First-principles data

orthorhombic In6P4SbAs (C222, no. 21) was studied in AM05, where its calculated E_gap equals 0.0 eV.

A sheet of Sb4Se3S3 (P2/m) (2 layers) was studied in optB88-vdW, where its calculated smallest valence-to-conduction band gap at the same k-point equals 0.461 eV. Experiment gives Sb4Se3S3 (alloy, Pnma) a band gap of 1.33 eV (nanostructure, optical absorption).

An isolated sheet of monoclinic ZrTiAs2Br2 (P2/m, no. 10) (1 ML) was studied in PBE+D3(BJ), where its cleavage energy Ecl equals 0.5 J m⁻².

The (101) surface of Cu2TlSe2 (I4/mmm) (3.7 Å film) was studied in PBEsol, where its surface energy per unit area equals 0.4 J m⁻².

An aluminum-for-germanium substitution (site 4 of 5) in orthorhombic ordered Si0.125Ge0.875 (Amm2, no. 38) (site fraction 1/28) was studied in LDA (remark: doubtful: it includes the strain energy of another functional's geometry), where its substitutional energy equals 0.2 eV.

Within HSE06@PBE, neutral interstitial oxygen in monoclinic zinc cadmium tin oxide Zn3CdSn2O8 (Pm, no. 6) (calculated in a cell of 28 atoms) is found to have a calculated widest gap in the density of states around EF of 2.482 eV and a calculated energy of the lowest unoccupied state relative to the highest occupied state of 2.482 eV.

Within vdW-DF-C09, a sheet of 2H-NbS2 (P63/mmc) (3 layers) is found to have a calculated E_gap of 0.0 eV. In experiments on bulk NbS2 (2H, P63/mmc), the band gap is 0 eV (a metal, no gap).

trigonal cesium rubidium zirconium fluoride CsRbZrF6 (P3m1, no. 156) was studied in PBEsol, where its G_Hill equals 11.08 GPa, its E_VRH equals 28.71 GPa, its maximum zone-centre vibrational frequency of the computational cell equals 563.8 cm⁻¹, its excess enthalpy over a mechanical mixture of P-3m1 Cs2ZrF6 and P-3m1 Rb2ZrF6 equals 4.471 meV per atom, its νH equals 0.296 and its isotropic aggregate VP equals 2.991 km s⁻¹.

Within r2SCAN, a (100)-oriented orthorhombic palladium nickel germanide PdNiGe2 surface (Pmn2_1, no. 31) (t_film = 5.3 Å) is found to have a surface energy per unit area of 1.3 J m⁻².

Substitutional magnesium in body-centered cubic Au (site fraction 1/32) was studied in PBEsol, where its unit-cell edge length a equals 3.240 Å, its avg. dopant–NN distance (8 neighbors) equals 2.792 Å and its lattice volume change on a per-atom basis equals -0.087 %.

A neutral aluminum-site vacancy in trigonal MgAl2 intermetallic (P-3m1, no. 164) (calculated in a cell of 27 atoms) was studied in PBE, where its average DOS within approximately ±0.4 eV of the Fermi level equals 0.382 states/eV per atom.

Within LDA, an isolated sheet of CdI2-type CoO2 (3-layer) is found to have a magnetic moment per atom of 0.3 μB/atom.